Calculated properties

BaMg2 (space group P63/mmc) by HSE06 → computed bandgap energy 0.00 eV
SrGaSiH (01-12) surface (space group No. 156) by r²SCAN+rVV10 (remark: may be polar) → surface energy per unit area 1.07 J/m2
Zr5Si2Bi2 (100) surface (space group No. 64) by the study of adsorption in BEEF-vdW (on RPBE's structures) → BEEF-vdW ensemble uncertainty in the H adsorption energy 0.12 eV
Bi8NiIn3Nb4O28 (space group P1) by r2SCAN (remark: the magnetic order is undecided) → net magnetic moment μ 0.07 μ_B/atom
Ga3SiCN3 (space group No. 6) by HSE06 → computed direct band gap 3.89 eV
Cs2GeSe3 (11-2) surface (space group No. 12) by r²SCAN+rVV10 → surface energy per unit area 0.27 J/m2
zinc-blende boron nitride (110) surface by band alignment in G0W0 (on r²SCAN's bands) (remark: about 0.6 eV less on a face of like energy) → G0W0 ionization potential of the most stable surface 8.64 eV, E_vac − E_CBM (G0W0, most stable face) 2.03 eV [experiment: BN (cubic, F-43m): electron affinity = -0.3 eV]
Mg16Sn8Ge8BiP31 (space group No. 1) by r²SCANh → net magnetic moment μ 0.00 μ_B/atom
ZrW2 (space group Fd-3m) by r2SCAN → V/N 18.5 Å³ per atom [experiment: volume = 18.36 Å³/atom (diffraction)]
ZnSnAsP (space group No. 24) by r²SCAN+rVV10 → electron effective mass m* 0.07 mₑ
praseodymium manganese nitride (Pr2MnN3) (space group No. 71) by r²SCAN+rVV10 → shear elastic modulus 101 GPa, elastic modulus (E) 251 GPa
Ruddlesden-Popper Sr3Fe2O6, neutral missing oxygen atom, in the oxygen-rich limit by r²SCAN+U → ΔEf 4.16 eV
La3Hg intermetallic (space group No. 194) by r2SCAN (remark: the magnetic order is undecided) → net magnetic moment μ 0.16 μ_B/atom
Cu3TaSe2S2 (110) surface (space group No. 35) by HSE06, as a correction to r²SCAN+rVV10 → HSE06 ionization potential 5.09 eV, HSE06 electron affinity of the most stable surface 2.52 eV
La8GaAl7O24 (space group Pm-3m) by HSE06 → E_form -3.35 eV/atom
thallium(I) arsenate (space group No. 173) by r²SCAN+rVV10 → net magnetic moment μ 0.00 μ_B/atom